monoclinic Sc2Pd2Ge3 (space group P21/m), neutral Sc monovacancy (VSc) (12-fold site), supercell size: 28 atoms by DFT-HSE06 => density of states within about 0.4 eV of the Fermi level 0.357 states/eV per atom
orthorhombic ordered PtNi2Al2.5Ga0.5 (space group Imm2), intermediate pair by DFT-r2SCAN => density of states within about 0.4 eV of the Fermi level 0.392 states/eV per atom, interaction energy of the pair (negative for attraction) 0.162 eV
CaFeIrP2 (space group I-4m2), neutral Ir vacancy, 25-atom cell by v2-sregTM => density of states within about 0.4 eV of the Fermi level 0.465 states/eV per atom
cubic Ca6YSe8 (space group Fm-3m), neutral Se monovacancy (VSe) (5-fold site), supercell size: 30 atoms by DFT-PBEsol => density of states within about 0.4 eV of the Fermi level 0.001 states/eV per atom
Mn3FePt2Ni6 (space group Pmm2) by DFT-PBEsol => density of states within about 0.4 eV of the Fermi level 1.058 states/eV per atom, spin polarisation near the Fermi level 14.16 %, largest spin moment on one atom 3.304 μB
orthorhombic Y3Au4Si4 (space group Immm), neutral Au on the Si site (AuSi) (3-fold site), supercell size: 33 atoms by DFT-PBEsol => density of states within about 0.4 eV of the Fermi level 0.422 states/eV per atom
orthorhombic CrMnSb2O8 (space group Cmmm) by DFT-PBEsol (remark: not the ground state; doubtful: the moment doesn't fit the electron count, so bands are partly filled on this k-mesh) => density of states within about 0.4 eV of the Fermi level 0.245 states/eV per atom, spin polarisation near the Fermi level 46.84 %, largest spin moment on one atom 3.113 μB
tetragonal Ti3Pd5 (space group P4/mmm), substitutional Cr on the Ti site (CrTi) (next to 10 Pd and 4 Ti), 1/12 substitution by DFT-PBEsol => density of states within about 0.4 eV of the Fermi level 0.784 states/eV per atom, spin polarisation near the Fermi level -0.77 %, largest spin moment on one atom 2.729 μB
rhombohedral ScPt2Zn2Ga2 (space group R-3m), neutral Ga on the Pt site (GaPt), supercell size: 28 atoms by r²SCAN+D3(BJ)-ATM+SOC => density of states within about 0.4 eV of the Fermi level 0.362 states/eV per atom
BaRh2P2 (space group I4/mmm), Fe substituting for Rh, 1 in 10 by DFT-PBEsol => density of states within about 0.4 eV of the Fermi level 0.595 states/eV per atom
monoclinic NbMoAl6 (space group C2/m), substitutional Zr on the Nb site (ZrNb), 1/4 substitution by DFT-HSE06 => density of states within about 0.4 eV of the Fermi level 0.121 states/eV per atom, spin polarisation near the Fermi level 29.80 %, net spin moment of the cell 2.381 μB, largest spin moment on one atom 0.547 μB
Co2B (space group I4/mcm) by DFT-r2SCAN => density of states within about 0.4 eV of the Fermi level 0.646 states/eV per atom, spin polarisation near the Fermi level -60.13 %, largest spin moment on one atom 1.451 μB [lab value: ordered moment 0.8 μB (tetragonal CuAl2-type, for Co)]